DFT results

Formula & Symmetry & System & Theory & Remark & Result & experiment \\
\hline
rocksalt IK & - & under an applied pressure of 4.5 GPa & DFT (LDA) & - & cell volume per atom 33.3 Å³ per atom & IK (Fm-3m) at ambient pressure: volume = 44.09 Å³/atom (diffraction) \\
CsAlSiO4 & Pna21 & - & DFT-PBE & - & calculated min. direct gap 4.766 eV & - \\
In$_{6}$N$_{5}$P & P3m1 & -1.6% (0001) biaxial strain & GFN1-xTB (tight binding) & - & strain energy per atom 3.491 meV atom⁻¹; mean in-plane stress (negative in compression) -1.859 GPa & - \\
BiSb$_{3}$Te$_{6}$ & - & 2D sheet, in-plane ε$_{xx}$ = ε$_{yy}$ = +3% & RPBE+D3 & - & IP 5.00 eV & - \\
SrCu2Ge2 & I4/mmm & - & SCAN & doubtful: it includes the strain energy of another functional's geometry & enthalpy of formation -0.44 eV atom⁻¹ & - \\
wurtzite AlSb & - & - & GW (G₀W₀@PBE) & - & calculated min. direct gap 1.677 eV & AlSb (zincblende, F-43m): smallest direct gap = 2.4 eV \\
AlInN$_{4}$Sc$_{2}$ & P4/mmm & - & DFT-PBEsol & - & VRH shear modulus G 142.8 GPa; polycrystalline Young's modulus (Hill) 348.9 GPa; elastic stiffness c11 375.6 GPa; elastic stiffness c12 127.0 GPa; elastic stiffness c13 132.4 GPa & - \\
Fe$_{4}$HfSc & F$\bar{4}$3m & -1.5% (110) biaxial strain & DFT-PBEsol & - & magnetization M 0.92 μ_B/atom & - \\
GeNi$_{2}$Pt$_{2}$Si$_{3}$ & Pm & - & DFT-PBE & - & cell volume per atom 14.2 Å³ per atom & - \\
Hf$_{3}$O$_{8}$Zr & Amm2 & -2.4% uniaxial deformation along [010] & HSE06@PBE & - & calculated min. direct gap 6.438 eV & - \\
H4PF & P63mc & - & DFT-PBE & - & cell volume per atom 16.3 Å³ per atom & - \\
CeCuSn & P6$_{3}$mc & lattice fixed to that of CeAgSn & DFT-PBEsol & doubtful & DOS within ~0.2 eV of E$_{F}$ 2.252 states/eV per atom & - \\
CdHgZnTe3 & P3m1 & -2.4% biaxial strain in the (0001) plane & PET-MAD-S 1.6 (machine-learned potential) & - & lowest optical phonon frequency at Γ (imaginary shown as negative) 23.31 cm-1 & - \\
chalcopyrite CdGeAs2 & I-42d & - & DFT-r2SCAN & - & lowest optical phonon frequency at Γ (imaginary shown as negative) 46.63 cm-1 & - \\
O$_{4}$VW & Cmmm & - & DFT-HSE06 & - & calculated VBM–CBM gap 0.00 eV & - \\
GeSb$_{2}$SeTe$_{3}$ & R3m & +2.4% axial strain along [0001] at fixed cross-section & DFT-PBEsol & - & mean nearest-neighbour distance 2.925 angstrom; shortest Sb–X distance (X in the first shell) 2.834 angstrom; longest Sb bond length in the first coordination shell 3.144 angstrom & - \\
Mo$_{3}$N$_{4}$Nb & P$\bar{3}$m1 & - & SCAN & doubtful: it includes the strain energy of another functional's geometry & E − E(P$\bar{6}$m2 order, 12% unlike pairs) -1.576 meV atom⁻¹ & - \\
AlN$_{4}$Sc$_{2}$Y & C2/m & - & revPBE & - & electron effective mass 0.30 mₑ & - \\
TaNbO5 & Pmn21 & - & PET-MAD-S 1.6 (machine-learned potential) & - & cell volume per atom 13.9 Å³ per atom & - \\
HfMoS$_{4}$ & - & 2D sheet, in-plane ε$_{xx}$ = ε$_{yy}$ = +2.25% & PBE+SOC & - & DOS within ~0.2 eV of E$_{F}$ 0.594 states/eV per atom; strain energy per atom 13.42 meV atom⁻¹; mean in-plane stress (σ$_{xx}$ + σ$_{yy}$)/2 (negative in compression) 2.717 N/m & - \\
AsIn$_{2}$Sb & P$\bar{4}$m2 & - & DFT (LDA) & - & cell volume per atom 30.2 Å³ per atom & - \\
La$_{2}$O$_{6}$RuSc & P4/mmm & - & vdW-DF-C09 & doubtful & magnetization M 0.00 μ_B/atom & - \\
MgO$_{3}$Zr & R3c & - & SCAN & - & calculated min. direct gap 5.293 eV & - \\
AsCuSiZr & P4/nmm & - & DFT-PBEsol & - & DOS within ~0.2 eV of E$_{F}$ 0.179 states/eV per atom & - \\